Computed values

In3NaP2Te2 in P-4m2, No. 115 | HISS | computed band gap 1.5 eV
GaHI in Immm, No. 71 | GW (G₀W₀@r²SCAN) | computed band gap 3.1 eV
Be2Pb2BiSb3 in C2 | DFT-HSE06 | computed band gap 0.0 eV
Ga2NbTi3N2 in P3m1, No. 156 | SG4 | computed band gap 0.0 eV
Sn2GeSi in Pmm2, No. 25, -1.5% uniaxial deformation along [010] | DFT-HSE06 | computed band gap 0.0 eV
TlSiS3 in P-31m, No. 162 | r²SCAN+D3(BJ) | computed band gap 0.5 eV
RhMgNaH6 in F-43m, No. 216 | TPSSh | computed band gap 3.9 eV
BiCoS in Pmn2_1, No. 31, (010) in-plane biaxial strain of +0.75% | DFT-HSE06 (remark: doubtful) | computed band gap 0.3 eV
FePdPt2 in P4/mmm, +1.5% uniaxial strain along [110], other dimensions held | DFT-PBEsol | computed band gap 0.0 eV
A15 IrMo3, -1% uniaxial deformation along [111] | HSE12 | computed band gap 0.0 eV [observed: unstrained IrMo3 (Pm-3n): band gap 0 eV (a metal, no gap)]
InRh7 in Fm-3m, No. 225 | HSEsol | computed band gap 0.0 eV
HfGeSe4 in I41/a, +2.4% uniaxial strain along [100], other dimensions held | DFT-HSE06 | computed band gap 0.0 eV
AuPtLaMg in R3m, No. 160 | r²SCAN+SOC | computed band gap 0.0 eV
Al2Pt in I4/mcm | HISS | computed band gap 0.0 eV [observed: Al2Pt (Fm-3m): band gap 0 eV (a metal, no gap)]
ZrHf3 in Cmmm, No. 65 | DFT-HSE06 | computed band gap 0.0 eV
Ca4S3Se in P4/mmm, No. 123, external pressure of 0.5 GPa | DFT-r2SCAN | computed band gap 2.7 eV
AgYOSe in P4/nmm, No. 129, fixed LaAgOSe cell | DFT-HSE06 | computed band gap 1.7 eV
Sn4Ni in I4/mmm, No. 139, (001) in-plane biaxial strain of +2.4% | DFT-HSE06 | computed band gap 0.0 eV
SnNiRuSc in F-43m, No. 216 | DFT-HSE06 | computed band gap 0.0 eV
Li2MgBr4 in Cmmm, +1.5% shear strain between [100] and [001] | PBE0 | computed band gap 6.5 eV
Cu3Ag2Co3 in P3m1, No. 156 | HSE12s (remark: doubtful: the cell isn't fully relaxed) | computed band gap 0.0 eV
PdW4 in Fmmm, No. 69 | vdW-DF3-opt2 | computed band gap 0.0 eV
Al5Ag3 in Fmm2, No. 42 | HISS | computed band gap 0.0 eV
Pt2SiGe3 in P3m1, No. 156, fixed Sn2SiGe3 cell | DFT-r2SCAN | computed band gap 0.0 eV
ZnPtNiMg in F-43m, No. 216 | DFT-HSE06 | computed band gap 0.0 eV
wurtzite magnesium selenide | DD-RSH-CAM | computed band gap 4.3 eV [observed: MgSe (zinc blende, F-43m): band gap 4.05 eV (300 K)]
SnCl3 in C2/m, No. 12 | HSE06+D3 | computed band gap 4.0 eV
GaB3Sb2As2 in Cm, No. 8, -2% uniaxial deformation along [010] | DFT-r2SCAN | computed band gap 0.0 eV
AlAgZr2 in I4/mmm, No. 139 | DFT-HSE06 | computed band gap 0.0 eV
Y2PTe in C2/m, No. 12 | DFT-HSE06 | computed band gap 0.0 eV
SrBaH3I in C2/m, No. 12 | GLLB-SC | computed band gap 4.6 eV
ZrS2 in R-3m | r²SCAN+rVV10 | computed band gap 1.2 eV [observed: ZrS2 (P-3m1): band gap 1.7 eV]